First-principles data

- L12 Ni3Pt (space group Pm-3m): PBE cell volume per atom 12.3 A^3/atom
- LaAu2 (space group P6/mmm): PBEsol ρ_calc 12.65 g/cm^3, length of lattice vector a 4.753 Å, unit-cell edge length c 3.574 Å
- Sc12MnCoTe4 (space group P-62m): SevenNet-l3i5 (machine-learned potential) cell volume per atom 21.9 A^3/atom
- bismuth vanadate (space group P-4m2): SevenNet-0 (machine-learned potential) (remark: doubtful: it relaxed to a cell whose proportions differ from the given one's by over 8%; without LO-TO splitting) highest optical phonon frequency at Γ 532 cm-1; vs expt.: BiVO4 (monoclinic scheelite (clinobisvanite), C2/c): highest zone-centre phonon = 826 cm⁻¹ (powder, Raman spectroscopy)
- In2GaAlN4 (space group P1), ordered P1 structure with 56% unlike-atom pairs: LAK (remark: doubtful: it includes the strain energy of another functional's geometry) energy difference ΔE with respect to the Cm ordered configuration 0.861 meV/atom
- GaB4As5 (space group R3m): PBE (remark: doubtful: it includes the strain energy of another functional's geometry) ΔHf 0.07 eV per atom
- GeSiO4 (space group Cmmm): revTPSS theoretical minimum direct energy gap 3.278 eV
- HfZrTa2O8 (space group C222): CHGNet 0.3.0 (machine-learned potential) K0 124 GPa